Calculated properties

Calculations on TiTaCu2 (Pmmm) with PET-OMAD-S (machine-learned potential) yield a mean atomic volume of 14.1 Å^3/atom. Calculations on Ga4Mn (Im-3m) (+2% biaxial strain in the (001) plane) with PBEsol yield a mean atomic volume of 17.3 Å^3/atom. Calculations on MgBiO3 (R-3) with WC yield a mean atomic volume of 13.5 Å^3/atom. Calculations on Al2MnV (F-43m) (-1% uniaxial strain along [110]) with HSE06 yield a mean atomic volume of 12.5 Å^3/atom. Calculations on YSc3O8 (Cm) with PBEsol yield a mean atomic volume of 11.0 Å^3/atom. Calculations on AgCNS (R3m) (+1% uniaxial strain along [1-100]) with r²SCAN+SOC yield a mean atomic volume of 22.7 Å^3/atom. Measurements on unstrained AgCNS (C2/c) find a volume of 17.71 Å³/atom (diffraction). With PBEsol, we obtain for CW2Zr (P6_3/mmc) a mean atomic volume of 14.7 Å^3/atom. Calculations on CsRbNa2BrCl3 (Cm) with PET-MAD-S 1.6 (machine-learned potential) yield a mean atomic volume of 32.0 Å^3/atom. Calculations on C2GeSi7 (R3m) (-1% biaxial strain in the (0001) plane) with HSE03 yield a mean atomic volume of 16.1 Å^3/atom. With PBEsol, we obtain for Al2BP2As (P3m1) (-0.5% biaxial strain in the (10-10) plane) a mean atomic volume of 18.1 Å^3/atom. With r²SCAN, we obtain for Br4FeNa2 (Cmmm) a mean atomic volume of 28.2 Å^3/atom. With PET-MAD-S 1.6 (machine-learned potential), we obtain for Ag2Au2O4PbSn (C2) (-0.5% biaxial strain in the (001) plane) a mean atomic volume of 17.2 Å^3/atom. Calculations on Cu2ZnSiSe4 (copper zinc silicon selenide) (Pmn2_1) with HSE06 yield a mean atomic volume of 21.5 Å^3/atom. Calculations on PtCuNi2 (P4/mmm) with MACE-MPA-0 (machine-learned potential) yield a mean atomic volume of 12.4 Å^3/atom. Calculations on P3Rh4Sr (P4/mmm) with SOGGA yield a mean atomic volume of 16.0 Å^3/atom. Calculations on Heusler Ni2SnTi with PBEsol yield a mean atomic volume of 13.8 Å^3/atom. When it is measured, the volume is 14.11 Å³/atom (diffraction). Calculations on Zr2CN (Pmma) with SevenNet-0 (machine-learned potential) yield a mean atomic volume of 12.7 Å^3/atom. Calculations on rock-salt scandium monosulfide (Fm-3m) (+3.6% uniaxial strain along [110]) with LDA yield a mean atomic volume of 16.7 Å^3/atom. Measurements on unstrained ScS (Fm-3m) find a volume of 17.23 Å³/atom (diffraction). With B1WC, we obtain for Au2SiTe4Zn (I-4) a mean atomic volume of 28.3 Å^3/atom. With HSE12s, we obtain for β1-trinickel silicide a mean atomic volume of 10.3 Å^3/atom. Calculations on AuNbTa (P4/nmm) with PET-MAD-S 1.6 (machine-learned potential) yield a mean atomic volume of 17.8 Å^3/atom. Calculations on AlCTiY2 (P4/mmm) with PBEsol yield a mean atomic volume of 19.6 Å^3/atom. With HSE06, we obtain for O2PbTi2 (I4/mmm) (remark: doubtful: the cell isn't fully relaxed) a mean atomic volume of 15.7 Å^3/atom. Calculations on K2LiNaSSe (Pmm2) with PBEsol yield a mean atomic volume of 24.8 Å^3/atom.